Simulation summary

Q: What does vdW-DF-cx give for In4AlPSb4 (R3m)?
A: The volume is 32.5 Å³/atom.

Q: What does PET-OMat-S (machine-learned potential) give for Sc4AuAg2Cd (R-3m) (+1% uniaxial strain along [0001])?
A: The volume is 20.7 Å³/atom.

As measured, AsS (P21/c) at ambient pressure has a volume of 24.97 Å³/atom (293 K, diffraction).
Task: estimate the r²SCAN+D3(BJ) result for AsS (Cmc21) (at 4.5 GPa).
Answer: volume 18.7 Å³/atom

Q: What does r²SCAN give for Ga6AsP5 (C222) (uniaxial strain ε = -1.6% along [010])?
A: The volume is 20.5 Å³/atom.

Q: What does MS0 give for GaAlPd5Ag (I4mm)?
A: The volume is 14.6 Å³/atom.

Task: estimate the rev-vdW-DF2 result for CuSiS2Se (C2/m) (+3.6% isotropic strain within the (001) plane).
Answer: volume 21.4 Å³/atom

Q: What does r²SCAN give for SnIn5Ru6 (Cmmm) (-2% isotropic strain within the (001) plane)?
A: The volume is 16.2 Å³/atom.

Task: estimate the r²SCAN result for GaHg2CuSe4 (Aem2).
Answer: volume 25.4 Å³/atom

Task: estimate the PET-OMat-S (machine-learned potential) result for CaSiP2O8 (C2/c) (uniaxial strain ε = -2.4% along [001]).
Answer: volume 11.3 Å³/atom

Q: What does PBEsol give for Co4Mn2SiGe (P4/mmm) (-1% isotropic strain within the (001) plane)?
A: The volume is 10.9 Å³/atom.

Q: What does PET-OMat-S (machine-learned potential) give for GaAlHf6N2 (Amm2)?
A: The volume is 16.6 Å³/atom.

Q: What does r²SCAN give for CuYGe (P-6m2) (remark: doubtful: it relaxed to a cell whose proportions differ from the given one's by over 8%)?
A: The volume is 19.4 Å³/atom.

Experimentally, unstrained Pt3Nb (P21/m) has a volume of 15.35 Å³/atom (diffraction).
Task: estimate the r²SCAN result for Pt3Nb (Pm-3m) (uniaxial strain ε = -0.75% along [001]).
Answer: volume 15.7 Å³/atom

Task: estimate the r²SCAN result for Sn3Se4 (C2/m) (external pressure of 4.5 GPa).
Answer: volume 25.8 Å³/atom

Task: estimate the PBEsol result for C11b Cr2Al (I4/mmm).
Answer: volume 12.2 Å³/atom

Q: What does r²SCAN give for Ta2ZrC3 (I4/mmm)?
A: The volume is 11.7 Å³/atom.

Q: What does GFN1-xTB (tight binding) give for Ir7Pt (Fmm2) (-1.5% uniaxial strain along [001])?
A: The volume is 15.7 Å³/atom.

In the lab, C4H8N10O8 (P-1) shows a volume of 9.79 Å³/atom (296 K, diffraction).
Task: estimate the rVV10 result for C4H8N10O8 (P-1).
Answer: volume 9.7 Å³/atom

Q: What does rev-vdW-DF2 give for 2H-tungsten ditelluride (P63/mmc) (uniaxial strain ε = +1.5% along [11-20])?
A: The volume is 25.7 Å³/atom.

Task: estimate the PBEsol result for Sc4GeSe3 (P2/c) (-1% isotropic strain within the (001) plane).
Answer: volume 19.6 Å³/atom

Task: estimate the OFR2 result for BiHf (P63/mmc).
Answer: volume 25.5 Å³/atom

Task: estimate the optB88-vdW result for La2GeBr2 (R-3m).
Answer: volume 33.9 Å³/atom

Q: What does MS2 give for CuCPS (R3m)?
A: The volume is 19.7 Å³/atom.

Task: estimate the revTPSS result for Pt4CdCa2Ge3 (P-4m2).
Answer: volume 19.1 Å³/atom